Calculated properties

According to DFT (r2SCAN), Sc6SiTe4S [C2/m] has a volume per atom of 24 A^3/atom.
At the PET-OMat-S (machine-learned potential) level, Y6ScInN8 [P2/m] (-1.6% [100] uniaxial strain) shows a volume per atom of 14 A^3/atom.
According to vdW-DF, cubic GeTe (P = 2 GPa) has a volume per atom of 29 A^3/atom. When GeTe (Fm-3m) at ambient pressure is measured, the volume is 26.81 Å³/atom (diffraction).
According to DFT (PBEsol), GaAlB2As4 [Imm2] has a volume per atom of 18 A^3/atom.
At the PET-OMAD-S (machine-learned potential) level, Li2HfF6 [P-31m] (at 9 GPa) shows a volume per atom of 10 A^3/atom. When Li2HfF6 (P-31m) at ambient pressure is measured, the volume is 11.06 Å³/atom (293 K, diffraction).
At the DFT (r2SCAN) level, OsPd8 [I4/mmm] shows a volume per atom of 15 A^3/atom.
At the hybrid DFT (HSE06) level, Ca2Ag2CuNi7 [Pm] shows a volume per atom of 14 A^3/atom.
According to DFT (PBEsol), TiRuO3 [R3c] has a volume per atom of 10 A^3/atom.
At the SevenNet-0 (machine-learned potential) level, CoPt2Ni8 [C2/m] shows a volume per atom of 12 A^3/atom.
At the DFT (LDA) level, SeF6 [Im-3m] (P = 6 GPa) shows a volume per atom of 12 A^3/atom.
According to hybrid DFT (HSE06), PtPdGe2 [Pmn21] has a volume per atom of 16 A^3/atom.
At the PET-OMAD-S (machine-learned potential) level, In2Ga3N3Sb2 [R3m] shows a volume per atom of 18 A^3/atom.
At the DFT (LDA) level, YFeB [P4/nmm] (P = 8 GPa) shows a volume per atom of 13 A^3/atom.
According to PET-OMat-S+D3(BJ) (machine-learned potential), C15H10O2 [P-1] (P = 2 GPa) has a volume per atom of 8 A^3/atom. When C15H10O2 (P-1) at ambient pressure is measured, the volume is 9.78 Å³/atom (296 K, diffraction).
At the DFT (PBEsol) level, InGaAl5N7 [R3m] shows a volume per atom of 11 A^3/atom.
According to MACE-MPA-0 (machine-learned potential), Pd9NiAg2 [P4/mmm] has a volume per atom of 16 A^3/atom.
According to DFT (PBEsol), La2YCu3O6 [C2/m] (-1.5% biaxial strain in the (001) plane) has a volume per atom of 17 A^3/atom.
According to DFT (r2SCAN), GaAlBSb3 [Cm] has a volume per atom of 25 A^3/atom.
According to vdW-DF2, Sc2FeGaC [P4/mmm] has a volume per atom of 16 A^3/atom.
According to MACE-MPA-0 (machine-learned potential), Ba2TiNbO6 [P4/mmm] has a volume per atom of 14 A^3/atom.
At the GFN1-xTB (tight binding) level, Pb3HgTe4 [P1] (remark: doubtful) shows a volume per atom of 30 A^3/atom.
At the rev-vdW-DF2 level, SrBi2S4 [R3m] (R3m atomic arrangement with 20% mixed pairs) shows a volume per atom of 26 A^3/atom.
At the HSE06+D3 level, C2H6Hg [P21/c] shows a volume per atom of 11 A^3/atom.
At the DFT (r2SCAN) level, ZnO [I4/m] shows a volume per atom of 14 A^3/atom. When ZnO (P63mc) is measured, the volume is 11.80 Å³/atom (diffraction).